PBE0-D3(BJ)//ωB97X-D3(BJ) gives the gas-phase dissociative electron attachment e⁻ + ZnCl(NEtMe) → ZnCl⁻ + NEtMe (remark: not checked against measurements) a thermodynamic energy threshold E_thr at 0 K of 0.67 eV.

CCSD(T)//PBE0-D3(BJ) gives the gas-phase reaction TaHCl4 → TaHCl3 + Cl a reaction enthalpy for bond cleavage at 298 K of 381.7 kJ/mol.

PBEsol ΔSCF on r²SCAN geometries gives a Si atom (bonded to 5 O at 1.63 to 1.81 Å; bonded to the added O; 3.8 Å into the amorphous SiO2 from the electrode's outer plane) at interstitial O (2.0 Å into the amorphous SiO2 from the electrode's outer plane) in a stack of amorphous HfO2/amorphous SiO2 stack sandwiched between TiN(001) electrodes with 1.7 additional oxygen atoms/nm² (remark: atoms' shifts narrowly missed their lab check; one small model of the interface; the shift's zero is unsure by a few tenths of an eV; the frozen core made Si's shifts 12% too large in test molecules) a shift in the silicon 2p core-electron binding energy from its mean between 3 and 5.5 Å from the metal in defect-free amorphous SiO2 of -0.45 eV, a frozen-orbital (initial-state) contribution to the Si 2p BE shift relative to the mean line of defect-free amorphous SiO2 at 3–5.5 Å from the metal of -0.34 eV and a screening part of the Si 2p XPS chemical shift, measured from the mean line position 3–5.5 Å away from the metal in amorphous SiO2 with the defect absent of -0.11 eV.

optB86b-vdW on r²SCAN geometries predicts that cobalt diffusing interstitially in Nb4N3 in I4/mmm (remark: not checked against measurements) has a migration energy for three-dimensional diffusion of 3.83 eV and a dissolution energy of Co at the rate-limiting saddle point (reference: bulk cobalt) of 6.01 eV.

HSE06 hybrid DFT predicts that interstitial sodium in alpha-quartz SiO2 (charge 0, spin 1/2, about C1 symmetry, nucleus: O with 2 Si at 1.60 to 1.61 Å, 3.73 Å from the atom with the most spin) (remark: this charge is never the stable one) has a PAW-sphere p spin population of the atom of 0.004 electrons.

As measured, ZrB2 (P6/mmm) has a formation enthalpy of -326.8 kJ/mol (298 K, fluorine bomb calorimetry). PBEsol on r²SCAN geometries gives ZrB2 in P6/mmm a formation energy per atom of -1.08 eV atom⁻¹.

DFT (PBEsol) gives the step running along the [3-31] direction on the (110) facet of MoSi2 (C11b structure, unreconstructed, one layer high, from the vicinal (4 3 -3) surface with terraces 7.9 Å wide) (remark: the same calculation in r2SCAN+rVV10 missed its lab check) a ledge formation energy per edge repeat unit of 1119 meV and a step line energy of 143.1 meV/Å.

transition-state theory on ωB97M-V//r²SCAN+rVV10 predicts that (dimethylamino)trimethylsilane adsorbed on hydroxyl-covered wurtzite ZnO(0001) (bridging OH coverage 5.6 nm⁻²) (at a gas pressure of 10 Pa, in a 1.08 nm² simulation cell) (remark: not checked against measurements; includes a rearrangement of the surface; the polar slab has an unscreened field) has a log10 of the fractional coverage of physisorbed or chemisorbed intact molecules in equilibrium with the gas at 250 °C, not counting reactions of -6.3.

DD-r²SCAN gives substitutional boron on the gallium site neighboring interstitial hydrogen in zinc-blende GaAs (minimum-energy configuration at every charge state) a relaxation volume in charge state 0 of -6.4 Å³, a strain derivative of the formation energy in charge state 0 under tensile biaxial strain in the (001) plane of 34 meV/%, a dE_f/dε for uniaxial stress ∥ [110] (ε > 0 in tension, q = 0, min. over orientations) of -23 meV/% and a highest slope of formation energy vs. tensile strain among defect orientations, uniaxial stress along [110], charge 0 of 57 meV/%.

ωB97M-V/SMD//B3LYP-D4 with no outer waters predicts that [Cu(SO4)2(H2O)4]²⁻(aq) (octahedral, doublet, ligand bound by 2 sulfuryl O; ligand, in any protonation state: sulfate) has an energy of the highest occupied molecular orbital of -9.853 eV, a LUMO energy (may be a diffuse state) of -0.431 eV, a continuum solvation free energy ΔG_solv of -783.8 kJ/mol and a dipole moment μ about the centre of mass of 0.05 D.

ωB97M-V//ωB97X-D3(BJ) predicts that the dissociative attachment of a free electron to SnH3Cl (gas phase, products SnH3⁻ and Cl) (remark: not checked against measurements) has a thermodynamic energy threshold E_thr at 0 K of 2.10 eV.

r²SCAN-D4//ωB97X-D3(BJ) predicts that gaseous CHI (name: iodomethylene) (remark: not checked against measurements) has an anion VDE of 2.06 eV.

transition-state theory on HSE06-D3(BJ)//r²SCAN+rVV10 gives HCOOH adsorbed on non-crystalline Al2O3 with 7.2 surface OH groups per square nanometer (simulation cell cross-section 1.11 nm²) (remark: not checked against measurements; includes a surface proton's move; one patch of a glass that a learned potential made; the slab has a lower form) an Arrhenius activation energy of molecular desorption at 250 °C of 1.20 eV, a log10 of the molecular desorption rate constant in s⁻¹ at 150 °C of 3.2, a log10 of the molecular desorption rate constant in s⁻¹ at 250 °C of 6.0, a log10 of the molecular desorption rate constant in s⁻¹ at 350 °C of 7.8 and a log10 of the molecular desorption rate constant in s⁻¹ at 450 °C of 9.2.

ωB97M-V/C-PCM//B3LYP-D4 predicts that Ge-O bond breaking by HF(aq) in a cluster model of germanium (GeH(GeH3)2-OH) (3 additional explicit waters, etchant concentration 1 mol/L, direct mechanism with no adduct formation, alternative to the lowest-energy path located) (remark: this method missed its lab check) has a Gibbs free energy barrier at 25 °C (largest rise from the reactants or any preceding minimum) of 73.9 kJ/mol.

ωB97M-V//r²SCAN+rVV10 predicts that freestanding monolayer h-BN with adsorbed SiH2I2 (adsorbed without dissociation, 0.74/nm²) (remark: not checked against measurements) has a ΔE_ads (negative means binding) of -0.49 eV.

rev-vdW-DF2 gives HfF4 adsorbed on the clean Ru(0001) surface (adsorbed without dissociation, 0.99/nm²) (remark: the same calculation in r2SCAN+rVV10 missed its lab check) a ΔE_ads (negative means binding) of -0.94 eV.